Crystal, Symmetry, Case, Theory, Remark, Result, experiment
Ba3SiO5, I4/mcm, "Na substituting for Ba (10-fold site), 1 in 12", DFT-HSE06, "doubtful: the run may have ended in a false, metastable or unconverged electronic or spin state", calculated widest gap near the Fermi level 4.740 eV; calculated gap between filled and empty levels 0.000 eV; largest spin moment on one atom 0.272 μB, -
Ag2HgGeSTe3, Cm, "Se substituting for S, 1 in 4", DFT-HSE06, -, calculated widest gap near the Fermi level 0.643 eV; calculated gap between filled and empty levels 0.643 eV, -
Pt₃VS₂Se₆, -, free-standing 2D crystal, DFT-PBEsol, doubtful, calculated widest gap near the Fermi level 0.206 eV, -
Mg3BN3, P4/mmm, "Au substituting for Mg (5-fold site), 1 in 24", AM05, -, calculated widest gap near the Fermi level 0.622 eV; calculated gap between filled and empty levels 0.000 eV, -
lithium niobite (NbLiO₂), -, "Ce_Nb defect, 1/8 substitution", DFT-PBEsol, doubtful, calculated widest gap near the Fermi level 0.491 eV, -
Bi2Se3O10, C2/c, -, DFT-HSE06, -, calculated widest gap near the Fermi level 4.878 eV; calculated gap between filled and empty levels 4.878 eV, -
Co2TiO4, Imma, -, DFT-HSE06, not the ground state, calculated widest gap near the Fermi level 2.371 eV; calculated gap between filled and empty levels 2.371 eV; largest spin moment on one atom 2.678 μB, "Co2TiO4 (alloy, Fd-3m): ordered moment 2.11 μB (for Co, 1.6 K, neutron powder diffraction)"
Mg2HgZn3S6, Cm, -, B1WC, -, calculated widest gap near the Fermi level 2.677 eV; calculated gap between filled and empty levels 2.677 eV, -
Ga₂In₅P₆As, R3m, -, DFT-r2SCAN, -, calculated widest gap near the Fermi level 0.544 eV; calculated gap between filled and empty levels 0.544 eV, -
rhombohedral TaBiBa₂O₆, -, "Lu_Ta defect, 1/4 substitution", DFT-HSE06, -, calculated widest gap near the Fermi level 2.673 eV; calculated gap between filled and empty levels 0.000 eV, "TaBiBa2O6 (R-3): band gap 3.2 eV (film, 40 nm, optical absorption)"
In3Ga2AlAs6, Pm, "Er substituting for Al, 1 in 4", HSE06+SOC, -, calculated widest gap near the Fermi level 1.120 eV; calculated gap between filled and empty levels 0.595 eV, -
TaLaBa₂O₆, R3̄, "Sc_Ta defect, 1/4 substitution", DFT-HSE06, -, calculated widest gap near the Fermi level 4.414 eV; calculated gap between filled and empty levels 0.000 eV; net spin moment of the cell 2 μB; largest spin moment on one atom 0.331 μB, -